Simulation summary

Compound & Symmetry & Case & Functional & Remark & Result & experiment \\
\hline
monoclinic Zn$_{9}$Mg$_{17}$CuO$_{27}$(100) slab & Cm, monoclinic & - & r²SCAN & - & surface energy 0.9 J/m2 & - \\
monoclinic Mn$_{6}$BP(20$\bar{1}$) slab & C2, monoclinic & - & RPBE & - & adsorption energy of N by RPBE -0.56 eV & - \\
triclinic Pt$_{2}$Ni$_{3}$(01$\bar{1}$) slab & P$\bar{1}$, triclinic & - & r²SCAN & - & work function 5.0 eV & - \\
monoclinic InSbO$_{4}$ (indium antimonate) & P2/c, monoclinic & - & r²SCAN & - & density 6.87 g/cm³; energy above competing phases 9 meV/atom; cohesive energy 4.40 eV/atom & InSbO4 (tetragonal, P42/mnm): density = 6.89 g/cm³ (calculated from lattice parameters) \\
NOF & P212121 & start: HSE06 & GW (G0W0 from HSE06) & - & theoretical band gap 8.2 eV & - \\
monoclinic InHg$_{2}$AgS$_{4}$ & Cm, monoclinic & P$_\text{S}$ defect & the study of a defect (r²SCAN+rVV10, against HSE06's band edges) & - & defect's formation energy in mid-gap, under the growth that favours it 1.85 eV & - \\
cubic AlCu$_{7}$(111) slab & Fm$\bar{3}$m, cubic & - & the study of adsorption in HSE06+D4 (starting from r²SCAN's structures) & - & adsorption energy of S by HSE06+D4 -1.40 eV & - \\
L12 Mn$_{3}$Ge & - & - & r²SCAN & the magnetic order is undecided & largest atomic moment 3.52 μB; magnetisation 0.00 T; size of the spin polarisation at Fermi level 0.00 %; lead of parallel spins over the best other order -117 meV per magnetic atom & ordered moment = 0.87 μB (powder, for Mn, saturation magnetisation per Mn); Mn3Ge (D0_22, I4/mmm): saturation magnetisation = 0.09 T (298 K) \\
hexagonal MnTiAs & P$\bar{6}$2m, hexagonal & - & r²SCAN+rVV10 & - & bulk modulus 124 GPa & - \\
tetragonal Ta$_{3}$Ge$_{2}$(211) slab & P4/mbm, tetragonal & - & GGA-PBEsol & - & surface energy 1.8 J/m2 & - \\
orthorhombic SnAg$_{2}$Se$_{2}$S & Cmc2$_{1}$, orthorhombic & element: Ag & r²SCAN+rVV10, harmonic & - & lowest optical phonon at Γ (negative if imaginary) by r2SCAN 22 cm⁻¹; highest phonon at Γ without the LO shift by r2SCAN 304 cm⁻¹; lowest phonon among the waves that double the cell (negative if imaginary) by r2SCAN 5 cm⁻¹; most imaginary phonon (negative, or 0 if there is none) by r2SCAN 0 cm⁻¹; top of the phonon spectrum by r2SCAN 314 cm⁻¹; mean phonon frequency by r2SCAN 133 cm⁻¹ & - \\
monoclinic Ga$_{3}$CuZr$_{2}$(31$\bar{1}$) slab & Cm, monoclinic & - & r²SCAN & - & surface energy 1.8 J/m2 & - \\
Ge3TeSe2 & Cmc21 & - & r²SCAN+rVV10 & - & volume 25 Å³/atom & - \\
orthorhombic NaPrC$_{2}$O$_{6}$ & Pmc2$_{1}$, orthorhombic & - & HSE & 4f levels left out & theoretical least direct gap 6.71 eV; theoretical band gap with spin-orbit coupling 6.60 eV & - \\
tetragonal Al$_{2}$Co$_{5}$Mn & P4/mmm, tetragonal & - & r²SCAN & - & energy of formation -0.3 eV/atom & - \\
tetragonal Al$_{2}$RhFe & P4/mmm, tetragonal & - & r²SCAN & - & net moment 0.0 μB/atom & - \\
tetragonal Co$_{4}$Fe$_{3}$Ge & P4/mmm, tetragonal & - & r²SCAN & - & volume 12 Å³/atom & - \\
monoclinic lithium zirconate & - & - & r²SCAN & - & density 4.20 g/cm³; energy above competing phases -19 meV/atom; cohesive energy 5.84 eV/atom & density = 4.15 g/cm³ \\
cubic Au$_{16}$CrY$_{15}$(100) slab & Fm$\bar{3}$m, cubic & - & r²SCAN & - & surface energy 1.2 J/m2 & - \\
rhombohedral Y$_{4}$As$_{3}$ & R$\bar{3}$m, rhombohedral & - & r²SCAN+rVV10 & - & volume 27 Å³/atom & - \\
triclinic NiBi$_{17}$Y$_{6}$O$_{36}$ & P1, triclinic & - & r²SCAN & - & volume 17 Å³/atom & - \\
hexagonal Ba$_{3}$IrC$_{3}$N$_{3}$ & P6$_{3}$/m, hexagonal & - & r²SCAN & - & volume 22 Å³/atom & - \\
hexagonal SrGa$_{2}$ (strontium digallide) & P6/mmm, hexagonal & (0001) face & r²SCAN & on the Sr side of (0001), nearest to Sr & barrier to splitting gaseous H2 in r2SCAN 0.094 eV & - \\
SrSc2O4 & Cmcm & - & r²SCANh & - & net moment 0.0 μB/atom & - \\
BaAg2GeS4 & I222 & - & r²SCAN & - & energy of formation -0.9 eV/atom & - \\
orthorhombic ZrCs$_{2}$Se$_{3}$ & Cmcm, orthorhombic & - & r²SCAN+rVV10 & - & bulk modulus 23 GPa & - \\
trigonal MoAl$_{7}$Ag$_{8}$O$_{16}$ & P$\bar{3}$m1, trigonal & - & r²SCAN & - & largest atomic moment 1.55 μB; magnetisation 0.00 T; lead of parallel spins over the best other order -16 meV per magnetic atom & - \\
YPd3Al2 & Imma & - & r²SCAN+rVV10 & - & density 7.42 g/cm³; energy above competing phases 44 meV/atom; cohesive energy 5.10 eV/atom; states at Fermi level 0.50 per eV per atom & - \\
Rb2SiS3 & C2/m & (11-1) surface & r²SCAN+rVV10 & - & surface energy 0.2 J/m2 & - \\
monoclinic WTi$_{2}$O$_{6}$ & P2$_{1}$/c, monoclinic & - & r²SCAN & - & shear modulus 115 GPa; Young's modulus 296 GPa & - \\
tetragonal Al$_{4}$C$_{2}$SeS & I$\bar{4}$, tetragonal & Bi$_\text{Se}$ defect & the study of a defect (r²SCAN, against HSE06's band edges) & - & defect's formation energy in mid-gap, under the growth that favours it 3.00 eV; defect's formation energy in mid-gap on its cheapest site, under the growth that favours it 3.00 eV & - \\
rhombohedral TiMgN$_{2}$ & R$\bar{3}$m, rhombohedral & - & HSE & - & complexity factor of the holes in HSE06 1.8; hole mass in HSE06, in the lightest direction 0.38 mₑ; hole mass in HSE06, in the heaviest direction 2.06 mₑ; least vertical distance from the holes' band to the next, near its edge, in HSE06 0.02 eV; assured complexity factor of the holes in HSE06 1.8; assured density-of-states mass of the holes in HSE06 0.77 mₑ & - \\